First-principles data

Calculations on zinc-blende CdS [F-43m] with GGA-PBEsol yield a volume of 24.7 Å3/atom. Measurements on it find a volume of 24.81 Å³/atom (diffraction).